YMgB4 (space group P6/mmm), 1/1 SL by PET-OMAD-S (machine-learned potential) -> average volume per atom 10.6 Å³/atom
In3Al3NP5 (space group P3m1), at p = 4.5 GPa by HSE -> average volume per atom 20.2 Å³/atom
LaPt2Ag3 (space group P6/mmm) by r²SCAN -> average volume per atom 19.9 Å³/atom
ZnCu7 (space group Fm-3m) by GFN1-xTB (tight binding) -> average volume per atom 14.4 Å³/atom
HgBe2ZnS2Se2 (space group Cmm2) by MACE-MPA-0 (machine-learned potential) -> average volume per atom 20.2 Å³/atom
In3GaAsPSb2 (space group Cm) by HISS -> average volume per atom 28.7 Å³/atom
Lu4C2SSe (space group P-6m2) by HSE12 -> average volume per atom 18.3 Å³/atom
AlB2-type scandium diboride (space group P6/mmm) by r²SCAN -> average volume per atom 10.0 Å³/atom [experiment: volume = 10.08 Å³/atom (diffraction)]
RbTcF6 (space group Fm-3m) by BEEF-vdW -> average volume per atom 26.7 Å³/atom
MgO2 (space group Pa-3), -0.5% biaxial strain in the (001) plane by GGA-PBEsol -> average volume per atom 9.4 Å³/atom
Mo6Ge2P (space group P-62m) by GGA-PBEsol -> average volume per atom 14.6 Å³/atom
Mg4Te5O3 (space group R3) by GGA-PBEsol -> average volume per atom 19.8 Å³/atom
Nb4ZnSiC2 (space group P-6m2) by r²SCAN -> average volume per atom 14.3 Å³/atom
FrCsAt2 (space group P4/mmm) by SCAN+rVV10 -> average volume per atom 51.3 Å³/atom
TiIrRhIn (space group I-4m2) by DFT-LDA -> average volume per atom 15.1 Å³/atom
Ir2PtNiAl2 (space group P4mm) by GGA-PBEsol -> average volume per atom 13.2 Å³/atom
Ca2Rh3Ni (space group R-3m), uniaxial strain ε = +2% along [1-100] by HSE -> average volume per atom 17.0 Å³/atom
Al5N4As (space group I-4m2) by r²SCAN -> average volume per atom 12.3 Å³/atom
Ca2La4Pd5Pt (space group I4/mmm) by r²SCAN -> average volume per atom 23.7 Å³/atom
Zr3Ir6Fe2Co (space group C2/m) by PET-OMat-S (machine-learned potential) -> average volume per atom 15.0 Å³/atom
Mg3BN3 (space group P63/m), at 3 GPa by GGA-PBEsol -> average volume per atom 9.9 Å³/atom [experiment: Mg3BN3 (P63/mmc) at ambient pressure: volume = 12.46 Å³/atom (diffraction)]
NaKTa2S4 (space group P-3m1) by PET-MAD-S 1.6 (machine-learned potential) -> average volume per atom 18.9 Å³/atom
zinc sulfide (space group P3m1), biaxially strained by -0.5% in the (10-10) plane by DFT-LDA -> average volume per atom 18.6 Å³/atom [experiment: unstrained ZnS (8-layer polytype, P63mc): volume = 19.71 Å³/atom (diffraction)]
ZrIr5P (space group P4/mmm) by r²SCAN -> average volume per atom 15.0 Å³/atom
Li2PbF6 (space group P-31m) by r²SCAN -> average volume per atom 11.2 Å³/atom
Re3N (space group P-6m2) by r²SCAN -> average volume per atom 12.2 Å³/atom
Nb3W2Mo (space group P2/m) by PET-OMat-S (machine-learned potential) -> average volume per atom 17.1 Å³/atom
In3GaP4 (space group P-43m) by GGA-PBEsol -> average volume per atom 24.0 Å³/atom
BeZn3Se4 (space group P-43m) by GGA-PBEsol -> average volume per atom 20.9 Å³/atom
1T-TiSe2 (space group P-3m1), +1.2% uniaxial strain along [1-100] by DFT-LDA -> average volume per atom 20.0 Å³/atom [experiment: unstrained TiSe2 (P-3m1): volume = 21.60 Å³/atom (diffraction)]
Cu4Ni2Sn3Sb3 (space group R32), biaxially strained by +2% in the (11-20) plane by PET-OMat-S (machine-learned potential) -> average volume per atom 19.0 Å³/atom
Zr4Se3S (space group I4mm) by vdW-DF3-opt1 -> average volume per atom 19.3 Å³/atom